r2SCAN+D3(BJ) predicts that a two-dimensional crystal of monoclinic yttrium chloride (YCl₃) in C2/m (2-layer) has a calculated band gap of 5.39 eV.

r2SCAN+D4 predicts that the (0001) surface of hexagonal LaCl3 in P63/m (4.3 Å film) has a calculated minimum direct band gap of 5.442 eV. Experiment gives bulk LaCl3 (P63/m) a band gap of 7.0 eV.

PBE gives C substituting for Si (next to 3 Si and 1 Sn) in SnSi7 in P-43m (1 in 28) a lattice constant a of 5.541 angstrom, an average bond length at the dopant site (4 nearest neighbors) of 2.071 angstrom and a ΔV/V (per-atom volumes) of -3.707 %.

PET-OMAD-S (machine-learned potential) gives rhombohedral ordered CdSe₀.₅Te₀.₃₇₅S₀.₁₂₅ in R3m an incompressibility of 47 GPa.

PBEsol predicts that Ga3As2Sb in Imm2 has a formation energy per atom of -0.23 eV per atom.

PBEsol predicts that a film with its surfaces parallel to the (100) planes of ThNi (thickness ≈ 14 Å, La substituted for the outermost Th) has a D(E) averaged from about 0.2 eV below to about 0.2 eV above EF of 1.046 states/eV per atom.

PET-OMat-S (machine-learned potential) predicts that a neutral Liᵢ center in trigonal GaAlNAs in P3m1 (32 atoms per supercell, pure elements as reference) has a defect formation energy of -0.24 eV.

LDA+U predicts that a two-dimensional crystal of orthorhombic Ti₂N₂FBr in Pmm2 (2-layer) (remark: doubtful) has an ionisation energy of 6.33 eV.